First-principles data

Crystal & Symmetry & Case & Theory & Remark & Theoretical band gap [eV] & experimental value \\
\hline
Ge3S4Se2 & - & nanosheet, keeping the Sn3S4Se2 lattice & DFT-PBE & - & 0.5 & - \\
Ca2Cr2O5 & Pbam & - & DFT (LDA) & not the ground state & 0.0 & - \\
SiGe & R-3m & - & HSEsol & - & 1.0 & Si0.5Ge0.5 (alloy, amorphous): optical gap 1.43 eV (film, hydrogenated a-Si,Ge:H, about 50 at.% Ge, magnetron sputtered, Tauc plot) \\
Al4Ga2NAs5 & P3m1 & - & hybrid DFT (HSE06) & - & 0.4 & - \\
Ru2VTa & P4/mmm & -1.5% (001) biaxial strain & DFT (LDA) & - & 0.0 & - \\
C11b tungsten disilicide & - & -0.75% uniaxial deformation along [100] & optB88-vdW & - & 0.0 & WSi2 (hexagonal, P6222): band gap 0.4 eV (film, thermal gap from intrinsic region above 800 K, metastable phase, sheet resistivity vs temperature) \\
LiRb2SbI6 & Fm-3m & - & hybrid DFT (HSE06) & - & 2.3 & - \\
GaScN2 & R-3m & - & revPBE & - & 1.5 & - \\
VPtRu3Si5 & P4mm & - & DFT (r2SCAN) & - & 0.0 & - \\
gamma-silicon nitride & Fd-3m & +1% (001) biaxial strain & DFT-PBEsol & - & 3.0 & unstrained Si3N4 (Fd-3m): band gap 4.85 eV (powder, soft X-ray emission and absorption) \\
HfSTe & P-3m1 & on the lattice of MoSTe & PBE+D3(BJ) & - & 0.0 & - \\
Ga2InAs3 & Imm2 & at 1 GPa & HSE06@PBE & - & 0.9 & - \\
CaLiN & Pnma & +1% (001) biaxial strain & HSE06@PBE & - & 2.5 & - \\
ZrTiSi2 & Pmn21 & -2% biaxial strain in the (010) plane & DFT-PBE & - & 0.0 & - \\
rocksalt cuprous chloride & - & - & GFN1-xTB (tight binding) & - & 1.2 & CuCl (sphalerite, F-43m): band gap 3.4 eV (4.2 K, direct) \\
RuIrCl6 & - & nanosheet, uniaxially strained by +1% along a shortest lattice vector & PW91 & - & 0.0 & - \\
Ti3Lu4O12 & R-3 & at 16 GPa & WC & - & 2.7 & - \\
WMoS4 & P-6m2 & - & HSE06@PBE & - & 1.4 & WMoS4 (alloy, P63/mmc): band gap 1.4 eV (photoluminescence at ambient conditions) \\
NbTaAsP & Imm2 & +0.5% (100) biaxial strain & DFT (r2SCAN) & - & 0.0 & - \\
Cu3Se2Te & P3m1 & -1% (0001) biaxial strain & DFT-PBEsol & - & 0.0 & - \\
BiScO2Se & I4mm & - & hybrid DFT (HSE06) & - & 2.0 & - \\
Ga4Cr & Im-3m & - & PBE+rVV10L & - & 0.0 & - \\
PbGe2Te3 & P-3m1 & - & mBJ & - & 0.7 & - \\
MgV2O6 (magnesium metavanadate) & C2/m & at 2 GPa & mBJ & - & 3.0 & - \\